DFT results

compound  space group  system  experimental value  theory  remark  result
tetragonal Zr5Te4  I4/m  substitutional Hf impurity at the Zr site (7-fold site), 1 in 15  -  r2SCAN meta-GGA  -  D(E) averaged from about 0.4 eV below to about 0.4 eV above EF 0.626 states/eV per atom
orthorhombic P2S3  Pmn21  sheet, 3 layers  -  DFT-LDA  -  conduction band minimum below the vacuum level 3.78 eV
Ti3Ni13  P-6m2  -  -  WC  -  D(E) averaged from about 0.4 eV below to about 0.4 eV above EF 1.094 states/eV per atom; spin polarisation in the vicinity of the Fermi level -18.60 %; largest on-site spin moment 0.540 Bohr magnetons
orthorhombic Ca3VN3  Cmcm  (001)-oriented surface, 12.5 Å film  -  HISS  -  ionization energy 3.52 eV
Ta3ZnC2  P63/mmc  Zr substituting for Ta (6-fold site), 1 in 24  -  DFT (PBEsol)  -  energy of substitution -0.48 eV
monoclinic Fe10Co12AlIn  C2/m  -  -  PET-OMat-S (machine-learned potential)  -  B0 179 GPa
monoclinic Sc3GaAl2N6  Pm  neutral Sc vacancy (site 1 of 3), 24-atom cell  -  r²SCAN+rVV10  doubtful: the moment doesn't fit the electron count, so bands are partly filled on this k-mesh  total spin moment per cell 2.608 Bohr magnetons; largest on-site spin moment 0.576 Bohr magnetons
tetragonal Ti2In5  P4/mbm  (100)-oriented surface, 5.0 Å film  -  r²SCAN+rVV10  -  surface formation energy 1.44 J m⁻²
tetragonal CaNiAgGe  P4/nmm  -  -  PET-OMat-S (machine-learned potential)  -  V/N 20.1 A^3/atom
tetragonal SrPb2SnO  P4/mmm  -  -  SevenNet-l3i5 (machine-learned potential)  -  V/N 26.9 A^3/atom
tetragonal Ta4NbIr5  P4/mmm  (110)-oriented surface, 8.1 Å film  -  PET-OMat-S (machine-learned potential)  -  surface formation energy 2.71 J m⁻²
hexagonal Mg3N2  P63/mmc  (10-10)-oriented surface, 12.0 Å film  bulk Mg3N2 (Ia-3): band gap 2.8 eV  HSE12  -  calculated electronic band gap 1.57 eV
tetragonal LaCu4AsP2  P4/nmm  neutral La vacancy, 32-atom cell, from the pure elements  -  SOGGA  doubtful: it includes the strain energy of another functional's geometry  E_f 4.29 eV
Rh3NiAl4  P4/mmm  -  -  r2SCAN meta-GGA  -  D(E) averaged from about 0.4 eV below to about 0.4 eV above EF 0.345 states/eV per atom
triclinic WRh  P-1  -  -  r2SCAN meta-GGA  -  D(E) averaged from about 0.4 eV below to about 0.4 eV above EF 0.719 states/eV per atom
Fe2Ir9Ni  P4/mmm  Mn substituting for Ni, 1 in 4  -  DFT (PBEsol)  doubtful  energy of substitution -1.38 eV
tetragonal ZrW2MoN2  P4mm  (110)-oriented surface, 8.5 Å film  -  r²SCAN+rVV10  -  D(E) averaged from about 0.2 eV below to about 0.2 eV above EF 0.607 states/eV per atom
monoclinic PbSO3  P21/m  (010)-oriented surface, 5.3 Å film  -  HSE06@PBE  -  calculated electronic band gap 4.43 eV
Pd12AgSn3  P4/mmm  Sb substituting for Sn (site 1 of 2), 1 in 6  -  r2SCAN meta-GGA  -  energy of substitution 0.34 eV
rhombohedral Ga2O3  R3m  neutral O vacancy (site 3 of 3), 35-atom cell  undoped Ga2O3 (β, monoclinic): band gap 4.6 eV (direct, approximate)  mBJ  -  calculated width of the largest electronic gap close to EF 2.517 eV; calculated energy separation between the highest filled and lowest empty states 1.948 eV
monoclinic ScNaNb2O7  C2  -  -  r2SCAN meta-GGA  -  enthalpy of formation -3.07 eV atom⁻¹
tetragonal Sc4AsTe3  I4/mmm  (100)-oriented surface, 14.2 Å film  -  r2SCAN meta-GGA  -  surface formation energy 0.41 J m⁻²
cubic Hf3Au2Al  Fd-3m  neutral Al vacancy, 24-atom cell, from the pure elements  -  DFT (PBEsol)  -  E_f 2.38 eV
triclinic SnGe2SiSe7S  P1  -  -  LAK  doubtful: it includes the strain energy of another functional's geometry  enthalpy of formation -0.38 eV atom⁻¹
hexagonal IrCu3  P63/mmc  -  -  DFT (PBEsol)  -  D(E) averaged from about 0.2 eV below to about 0.2 eV above EF 0.949 states/eV per atom; G_Hill 39.05 GPa; VRH-averaged elastic modulus E 110.4 GPa; c11 272.9 GPa; c12 234.1 GPa; c13 135.4 GPa
Ag3CuIn8  P422  neutral Ag vacancy (site 3 of 3), 24-atom cell  -  r²SCAN+SOC  -  D(E) averaged from about 0.4 eV below to about 0.4 eV above EF 0.387 states/eV per atom
Mg4Rh2PtAu  R-3m  -  -  HSE06 hybrid DFT  -  D(E) averaged from about 0.4 eV below to about 0.4 eV above EF 0.177 states/eV per atom
Cs2CaCl2I2  I4/mmm  (100) surface, 13.5 Å film  -  HSE06 hybrid DFT  -  surface formation energy 0.17 J m⁻²
orthorhombic Hg3Zn2Te5  F222  -  -  HSE06 hybrid DFT  -  calculated width of the largest electronic gap close to EF 0.653 eV; calculated energy separation between the highest filled and lowest empty states 0.653 eV
tetragonal AgAl3  P4/nmm  (100)-oriented surface, 8.6 Å film  -  DFT (PBEsol)  -  D(E) averaged from about 0.2 eV below to about 0.2 eV above EF 0.372 states/eV per atom
tetragonal SrCu4Sn2  I4/mcm  (101)-oriented surface, 14.0 Å film  -  DFT (PBEsol)  -  D(E) averaged from about 0.2 eV below to about 0.2 eV above EF 0.356 states/eV per atom
tetragonal Nb4SiBi2  I4/mcm  -  -  r2SCAN meta-GGA  -  D(E) averaged from about 0.4 eV below to about 0.4 eV above EF 0.550 states/eV per atom